Task: estimate the PBEsol result for rhombohedral Li6UO6 (hexalithium uranate) [R-3m, no. 166] (biaxial ε_∥ = +3%, (0001) plane).
Answer: V/N 11.9 Å³/atom
As measured, unstrained Li6UO6 (R-3m) has a volume of 11.35 Å³/atom (diffraction).

Q: What does PBEsol give for orthorhombic Ga4Al3Sb4As3 [Imm2, no. 44]?
A: The theoretical min. direct gap is 0.420 eV.

Q: What does r²SCAN+rVV10 give for orthorhombic SnGeSe2 [Pmn2_1, no. 31] (+0.5% axial strain in the [100] direction)?
A: The harmonic mean of the directional hole effective masses is 0.274 m_0, the elastic strain energy is 0.101 meV per atom and the σ (uniaxial, tension positive) is 0.267 GPa.

Task: estimate the r²SCAN result for In3AlP3As [Pmm2].
Answer: V/N 24.9 Å³/atom

Task: estimate the r²SCAN result for β-tungsten monoboride (-1.6% axial strain in the [010] direction).
Answer: lattice parameter a 3.179 Å, unit cell dimension b 8.314 Å, lattice parameter c 3.114 Å, mass per unit volume 15.71 g cm⁻³, average nearest-neighbor distance 2.099 Å and smallest first-neighbour distance of tungsten 2.328 Å
Experimentally, WB (Cmcm) has a = 3.135, b = 8.454, c = 3.066 Å (on the paper's own axes). Experimentally, unstrained WB (orthorhombic high-temperature form, Cmcm) has a density of 15.73 g/cm³.

Q: What does r²SCAN+rVV10 give for rhombohedral intermetallic Ba2NiAl [R3m, no. 160] (remark: doubtful: it includes the strain energy of another functional's geometry)?
A: The formation enthalpy is -0.10 eV per atom.

Q: What does PET-OMat-S (machine-learned potential) give for cubic Si3P4 [P-43m, no. 215] (at the lattice parameters of Si3As4)?
A: The longitudinal wave speed c_L in a polycrystal is 6.163 km/s, the transverse sound velocity v_t of the polycrystalline aggregate is 4.090 km/s and the Debye temperature derived from elastic moduli is 474.7 K.

Task: estimate the HSE06 result for tetragonal intermetallic Ti2Nb2MoNi [P4mm, no. 99] (biaxial ε_∥ = +3%, (110) plane).
Answer: theoretical bandgap 0.00 eV